With PBE+D3(BJ), we obtain for BiSbTe₃ (R3m, No. 160) an E_form of -0.17 eV/atom.

Calculations on the (100) surface of TaAs2 (C2/m) (12.2 Å film) with PET-OMAD-S (machine-learned potential) yield a surface energy per unit area of 1.57 J m⁻².

With PBEsol, we obtain for the ordered W₀.₅Mo₀.₅(100) surface (Cmmm, No. 65) (film thickness 11.1 Å) a workfunction of 4.12 eV.

With PBE, we obtain for FeCo₄ (I4/mmm, No. 139) an a-axis length of 2.494 Å, a lattice constant c of 17.79 Å, a D_calc of 8.752 g cm⁻³, a mean nearest-neighbor separation of 2.463 Å and a shortest interatomic distance of 2.455 Å.

Calculations on the antifluorite potassium hexachloroplatinate(111) surface (Fm3̄m, No. 225) (film thickness 17.3 Å) with PBE yield an ionization potential (IP) of 6.69 eV.

With PBE, we obtain for Co2SiO4 (I41/amd) a mean density of states in a window of roughly ±0.4 eV centred on EF of 0.594 states/eV per atom, a spin polarization around the Fermi energy of -98.92 % and a maximum spin magnetic moment on a single atom of 2.522 Bohr magnetons. In experiments on Co2SiO4 (Pnma), the ordered moment is 3.35 μB (single crystal, for Co, Co2 site (4c), neutron diffraction).

With r²SCAN, we obtain for the Sr₂LaTaAs₄(100) surface (C2/m, No. 12) (film thickness 21.4 Å) a workfunction of 1.60 eV.

With PET-OMAD-S (machine-learned potential), we obtain for PbSiGe₂ (Cm, No. 8) a V/N of 25.9 A^3/atom.

With r²SCAN, we obtain for K (Im-3m) a mean density of states in a window of roughly ±0.4 eV centred on EF of 0.743 states/eV per atom.

With HSE06, we obtain for the antiferrodistortive strontium titanate(100) surface (film thickness 5.5 Å) a theoretical lowest direct bandgap of 4.799 eV. Experimentally, bulk SrTiO3 (I4/mcm) has a band gap of 3.2 eV (single crystal, 4.2 K, spectroscopic ellipsometry).

With LDA, we obtain for the (110) surface plane of hafnium silicate (HfSiO₄) (I4₁/amd, No. 141) (film thickness 11.6 Å) an ionization potential (IP) of 8.14 eV.

Calculations on the point defect Vac_Ti[0] in ZrTiNO (R3m, No. 160) (28 atoms per supercell) with r²SCAN yield an average outward relaxation of the first-neighbor shell around the defect of 0.137 Å and a largest host-atom relaxation distance of 0.190 Å.

Calculations on a neutral S vacancy (site 1 of 4) in NbMo3S8 (P-6m2) (36-atom cell, from the pure elements) with PET-OMat-S (machine-learned potential) (remark: doubtful: it includes the strain energy of another functional's geometry) yield an E_form of 2.76 eV.

With r²SCAN, we obtain for the Zn₃SeTe₂(112̄0) surface (P3m1, No. 156) (film thickness 6.4 Å) an E_vac − E_CBM of 3.53 eV.

Calculations on the α-lithium gallate(112̄0) surface (film thickness 4.4 Å) with PBEsol yield an E_vac − E_CBM of 3.48 eV.

With r²SCAN, we obtain for the (11-20) surface of NbVC (P3m1) (7.5 Å film) a workfunction of 3.38 eV.